With HSEsol, we obtain for the point defect P_S (site 1 of 3) in Pt₃TeS₃Se₂ in #156 (site fraction 1/12) a DOS within ~0.4 eV of E_F of 0.097 states/eV per atom.

With PBEsol, we obtain for the point defect Arᵢ× in LaRhGa₆ in #123 (32-atom supercell) a DOS within ~0.4 eV of E_F of 0.326 states/eV per atom.

Calculations on the point defect Mo_Cu× (next to 9 Al and 3 Mo) in NbMoCu₂Al₈ in #149 (36-atom supercell) with r2SCAN yield a DOS within ~0.4 eV of E_F of 0.499 states/eV per atom.

With HSE06, we obtain for tetragonal Fe2B in I4/mcm a DOS within ~0.4 eV of E_F of 0.306 states/eV per atom, a spin polarisation near the Fermi level of -20.90 % and a maximum local spin moment of 2.938 μB. Measurements on it find an ordered moment of 1.9 μB (tetragonal CuAl2-type, for Fe).